When galena (lead sulphide) is calculated with r2SCAN+SOC, the average volume per atom is 27 Å3/atom. In experiments on it, the volume is 25.91 Å³/atom (150 K, diffraction). We ran HSE06+D3 on strontium chloride [P6_3/mmc] and found that its average volume per atom is 25 Å3/atom. Experimentally, SrCl2 (Fm-3m) has a volume of 28.30 Å³/atom (diffraction). We ran rev-vdW-DF2 on ZrTiTe4 [P2/m] (-2.4% biaxial strain in the (100) plane) and found that its average volume per atom is 27 Å3/atom. When ZnTi5Ge2 [I4/mmm] is calculated with SevenNet-0 (machine-learned potential), the average volume per atom is 16 Å3/atom. We ran PET-OMat-S (machine-learned potential) on chalcopyrite cadmium germanium arsenide ((110) in-plane biaxial strain of -1.5%) and found that its average volume per atom is 26 Å3/atom. We ran r²SCAN on Sc4Ag2AuAl [R-3m] and found that its average volume per atom is 20 Å3/atom. We ran PET-OMat-S (machine-learned potential) on Ga2Ir2La [P4/nmm] and found that its average volume per atom is 19 Å3/atom. When ordered MgSe0.125Te0.875 [Pmm2] (uniaxial [010] strain of +1.5%) is calculated with HSE, the average volume per atom is 33 Å3/atom.